We ran SevenNet-0 (machine-learned potential) on NaAg3HfTe4 (P-43m) and found that its cell volume per atom is 33.3 Å³ per atom.
When Li3VO4 (I-42m) is calculated with SCAN+rVV10, the calculated Eg is 4.42 eV. Experimentally, Li3VO4 (Pmn21) has an optical gap of 3.87 eV (single crystal, UV-visible transmission edge).
When SbGa3Se4Te2 (Cm) is calculated with PBEsol, the electron band mass is 0.46 m0.
We ran r²SCAN on NbWC2 (Pmm2) (+3% uniaxial strain along [100]) and found that its cell volume per atom is 11.2 Å³ per atom.
When Nb3W4Mo (P4/mmm) is calculated with LDA, the electronic density of states near the Fermi level (within about 0.4 eV) is 0.533 states/eV per atom.
When BaCaNH (P63mc) is calculated with r²SCAN, the cell volume per atom is 19.3 Å³ per atom.
When Co7SnAl4 (P-3m1) is calculated with SevenNet-l3i5 (machine-learned potential), the bulk modulus B0 is 164 GPa.
We ran PBEsol on V3Rh2Pt (P4/mmm) and found that its elastic constant C33 is 426.8 GPa, its elastic constant C44 is 147.5 GPa, its νH is 0.296, its polycrystalline longitudinal sound velocity is 6.108 km s⁻¹, its transverse sound velocity vt of the polycrystalline aggregate is 3.287 km s⁻¹ and its Debye temperature (elastic) is 460.1 K.